Calculated properties

Q: What does PBEsol give for rutile GeO₂ (Pnnm before geometry optimization)?
A: The calculated band gap is 1.56 eV.
In experiments on GeO2 (P42/mnm), the band gap is 4.6 eV (rutile, single crystal, spectroscopic ellipsometry).

Q: What does PET-OMat-S (machine-learned potential) give for TaSbO₅ (Pm, monoclinic) (P = 12 GPa)?
A: The volume per atom is 12.6 Å^3/atom.

Q: What does CHGNet 0.3.0 (machine-learned potential) give for intermetallic Ag₂CuSn (Pmn2₁, orthorhombic) (P = 8 GPa)?
A: The volume per atom is 16.6 Å^3/atom.

Task: estimate the MACE-MPA-0 (machine-learned potential) result for Mo₃CrN₄ (molybdenum chromium nitride) (P3̄m1, trigonal) (uniaxial [11̄00] strain of +0.8%).
Answer: volume per atom 9.7 Å^3/atom